Sn2LiAg3H4 in C2 by PBEsol → electronic density of states near the Fermi level (within about 0.2 eV) 0.211 states/eV per atom
TaMoSe4 in Cm, biaxially strained by +2% in the (100) plane by optB88-vdW → electronic density of states near the Fermi level (within about 0.2 eV) 0.524 states/eV per atom
Ag4CuInSn2 in Pm, biaxially strained by -3% in the (010) plane by PBE → electronic density of states near the Fermi level (within about 0.2 eV) 0.329 states/eV per atom, mean in-plane stress (negative in compression) -1.969 GPa
Ta3NbRu4 in Pmmm, at 6 GPa by r2SCAN → electronic density of states near the Fermi level (within about 0.2 eV) 0.781 states/eV per atom
Ta2RuN3 in P-62m by r2SCAN → electronic density of states near the Fermi level (within about 0.2 eV) 0.351 states/eV per atom
Cr3NiBi4 in P-3m1 by LDA → electronic density of states near the Fermi level (within about 0.2 eV) 0.561 states/eV per atom, spin polarization P close to the Fermi level 49.20 %, maximum site-projected spin moment 3.045 μB
rutile VO2 in P4_2/mnm, uniaxial [100] strain of +1% by PBE → electronic density of states near the Fermi level (within about 0.2 eV) 0.463 states/eV per atom, spin polarization P close to the Fermi level 97.21 %, maximum site-projected spin moment 1.175 μB
Al3Ti3C4 in P3m1 by r2SCAN → electronic density of states near the Fermi level (within about 0.2 eV) 0.468 states/eV per atom
Mn6PtNiN2 in P4/mmm, +2.4% biaxial strain in the (001) plane by RPBE → electronic density of states near the Fermi level (within about 0.2 eV) 1.260 states/eV per atom
RuCo3Si4 in R3 by optB88-vdW → electronic density of states near the Fermi level (within about 0.2 eV) 0.728 states/eV per atom, maximum site-projected spin moment 0.005 μB
CoPd2NiGe4 in Pm, 3 GPa by r2SCAN → electronic density of states near the Fermi level (within about 0.2 eV) 0.280 states/eV per atom
TaNb4C5 in P-6m2, keeping the TaNb4N5 lattice by r²SCAN+rVV10 → electronic density of states near the Fermi level (within about 0.2 eV) 0.679 states/eV per atom
GaBAsSb in Pmm2 by PBEsol (remark: doubtful) → electronic density of states near the Fermi level (within about 0.2 eV) 0.068 states/eV per atom
Ti2MoPtSi4 in Pm, 4 GPa by PBEsol → electronic density of states near the Fermi level (within about 0.2 eV) 0.464 states/eV per atom
PdNi3Si4 in Pm, uniaxial [001] strain of +2.4% by WC → electronic density of states near the Fermi level (within about 0.2 eV) 0.288 states/eV per atom
WC-type TaN by LDA+SOC → electronic density of states near the Fermi level (within about 0.2 eV) 0.028 states/eV per atom
Bi2InN3 in Immm by LDA (VWN) → electronic density of states near the Fermi level (within about 0.2 eV) 0.091 states/eV per atom
W3GeSi5 in Fmm2, biaxially strained by +4.5% in the (001) plane by r²SCAN+D3(BJ)-ATM (remark: doubtful: the average over energy may be far from the value at the Fermi level itself, and can even change the other way) → electronic density of states near the Fermi level (within about 0.2 eV) 0.090 states/eV per atom
CrFeBi2 in P-3m1 by PBEsol → electronic density of states near the Fermi level (within about 0.2 eV) 1.296 states/eV per atom, average v_F 2.580 10⁵ m/s, spin polarization P close to the Fermi level -46.40 %, maximum site-projected spin moment 2.719 μB
Hf2W2C3 in R-3m, +1.5% uniaxial strain along [0001] by PBEsol → electronic density of states near the Fermi level (within about 0.2 eV) 0.470 states/eV per atom
V6PN2 in P-31m, +2.25% shear strain between [11-20] and [1-100] by PBE → electronic density of states near the Fermi level (within about 0.2 eV) 0.724 states/eV per atom
Sb2GaP2As in P3m1 by r²SCAN+D3(BJ) → electronic density of states near the Fermi level (within about 0.2 eV) 0.185 states/eV per atom
RhCuAl4 in I422, uniaxial [110] strain of +1% by AM05 → electronic density of states near the Fermi level (within about 0.2 eV) 0.374 states/eV per atom, elastic strain energy 0.614 meV atom⁻¹, σ (uniaxial, tension positive) 1.430 GPa
Cs2CuScBr6 in P4/mmm by WC → electronic density of states near the Fermi level (within about 0.2 eV) 0.120 states/eV per atom
D03 Fe3Ga in Fm-3m, on the lattice of Fe3Al by MS2 → electronic density of states near the Fermi level (within about 0.2 eV) 1.025 states/eV per atom, average v_F 2.678 10⁵ m/s, spin polarization P close to the Fermi level -57.67 %, maximum site-projected spin moment 2.399 μB [observed: unstrained Fe3Ga (Fm-3m): ordered moment 1.7 μB (for Fe)]
C3Si5 in Cmm2 by PBEsol → electronic density of states near the Fermi level (within about 0.2 eV) 0.345 states/eV per atom
Ge2Ga2Te5 in P-3m1, biaxially strained by -1.6% in the (0001) plane by rev-vdW-DF2 (remark: doubtful) → electronic density of states near the Fermi level (within about 0.2 eV) 0.427 states/eV per atom, elastic strain energy 3.737 meV atom⁻¹
MgCd in Pm-3m by r2SCAN → electronic density of states near the Fermi level (within about 0.2 eV) 0.313 states/eV per atom
SrNbO3 in Pm-3m, keeping the SrTiO3 lattice by SCAN (remark: doubtful) → electronic density of states near the Fermi level (within about 0.2 eV) 0.206 states/eV per atom
ZrNb4C2N3 in R3m, biaxially strained by -1.6% in the (0001) plane by PBEsol → electronic density of states near the Fermi level (within about 0.2 eV) 0.380 states/eV per atom, elastic strain energy 8.913 meV atom⁻¹, mean in-plane stress (negative in compression) -8.110 GPa
TiRuP in P-62m by revPBE → electronic density of states near the Fermi level (within about 0.2 eV) 0.771 states/eV per atom
AlB2-type NbB2, uniaxial [0001] strain of -2% by r2SCAN → electronic density of states near the Fermi level (within about 0.2 eV) 0.314 states/eV per atom, average v_F 8.641 10⁵ m/s, elastic strain energy 4.271 meV atom⁻¹, σ (uniaxial, tension positive) -6.990 GPa